Calculated properties

With MACE-MPA-0 (machine-learned potential), we obtain for NbSnCaKO₆ (space group F4̄3m, no. 216) (remark: without LO-TO splitting) an ω_max(Γ) of 824 cm-1.
With DFT-LDA, we obtain for VSnS4 (space group P3m1) (-2.25% biaxial strain in the (0001) plane) a net magnetic moment μ of 0.2 μB per atom.
Calculations on ZnMgSiO₄ (space group C2/m, no. 12) with DFT (r2SCAN) yield a shortest O–neighbor distance in the first coordination shell of 1.616 Å and a maximum distance from O to its first-shell neighbors of 1.659 Å.
With hybrid DFT (HSE06), we obtain for an ultrathin sheet of As₂S₃ an ionization potential of 6.3 eV.
With hybrid DFT (HSE06), we obtain for lonsdaleite Si a calculated lowest direct bandgap of 1.734 eV. When Si (Fd-3m) is measured, the smallest direct gap is 3.37 eV (298 K).
With DFT (PBEsol), we obtain for WO3 (space group Pm-3m) (+1.5% biaxial strain in the (001) plane, other dimensions held) a mean nearest-neighbour (NN) spacing of 1.912 Å, a shortest O–neighbor distance in the first coordination shell of 1.898 Å and a maximum distance from O to its first-shell neighbors of 1.926 Å.
With DFT (r2SCAN), we obtain for V₂ScF₁₁ (space group I4/mcm, no. 140) a maximum atom-resolved spin moment of 0.980 Bohr magnetons.
With GLLB-SC, we obtain for HfPbLi₂Se₄ (space group Pmm2, no. 25) (pressurized to 1 GPa) (remark: doubtful) an average electron effective mass of 0.50 m₀.
With SCAN, we obtain for CdCo (space group P6̄m2, no. 187) an electronic DOS in a window of about ±0.2 eV centered on the Fermi energy of 0.689 states/eV per atom, a mean Fermi velocity ⟨vF⟩ of 4.278 10⁵ m/s, a DOS spin polarization near EF of -58.50 % and a maximum atom-resolved spin moment of 1.947 Bohr magnetons.
Calculations on a sheet of GeSSe with DFT-LDA yield a ΔHf of -0.2 eV atom⁻¹.
With HSE06@PBE, we obtain for AsAlO₃ (space group R3m, no. 160) a calculated electronic band gap of 5.5 eV.
Calculations on Heusler SnCuNi₂ with DFT (r2SCAN) yield an electronic DOS in a window of about ±0.2 eV centered on the Fermi energy of 0.518 states/eV per atom and a mean Fermi velocity ⟨vF⟩ of 6.504 10⁵ m/s.
With PBE+D3(BJ), we obtain for AlB₅N₆ (space group R32, no. 155) a mean atomic volume of 10 Å3/atom.
Calculations on ordered Mg₀.₂₅Cd₀.₂₅Zn₀.₅O (space group Amm2, no. 38) (under uniaxial strain of +1.6% in the [010] direction) with DFT (r2SCAN) yield a hole conductivity effective mass (directional harmonic mean) of 0.668 m₀.
With PET-MAD-S 1.6 (machine-learned potential), we obtain for Ti₃WSi₄ (space group Pm, no. 6) a ΔHf of -0.6 eV atom⁻¹.
With revPBE, we obtain for cubic perovskite RuBaO₃ (space group Pm3̄m, no. 221) (under uniaxial strain of +1% in the [111] direction) a DOS spin polarization near EF of -0.74 %.
Calculations on MgSr₃HF₇ (space group Amm2, no. 38) with DFT (PBEsol) yield a hole conductivity effective mass (directional harmonic mean) of 2.767 m₀.
With DFT-LDA, we obtain for ordered Sn₀.₅Ge₀.₅Se₂ (space group P3̄m1, no. 164) (remark: doubtful: it includes the strain energy of another functional's geometry) a ΔHf of -0.2 eV atom⁻¹.
Calculations on BaSrCaMgSn2O8 (space group P3m1) with DFT (r2SCAN) (remark: doubtful: it includes the strain energy of another functional's geometry) yield a ΔHf of -2.5 eV atom⁻¹.
With DFT (PBEsol), we obtain for Hg5SeTe4 (space group Imm2) a ΔHf of -0.2 eV atom⁻¹.
Calculations on Al₅HgCu₃Mn₃ (space group P4mm, no. 99) with WC yield an electronic DOS in a window of about ±0.4 eV centered on the Fermi energy of 0.494 states/eV per atom, a DOS spin polarization near EF of -26.91 % and a maximum atom-resolved spin moment of 2.655 Bohr magnetons.
Calculations on wurtzite ZnSe with PET-MAD-S 1.6+D3(BJ) (machine-learned potential) yield a mean atomic volume of 22 Å3/atom. In the lab, it shows a volume of 22.39 Å³/atom (diffraction).
With DFT (PBEsol), we obtain for LiIn7 (space group P-6m2) (remark: doubtful) a mean nearest-neighbour (NN) spacing of 3.153 Å.
With PET-OMat-S (machine-learned potential), we obtain for Ti3AlB (space group Pm-3m) a ΔHf of -0.4 eV atom⁻¹.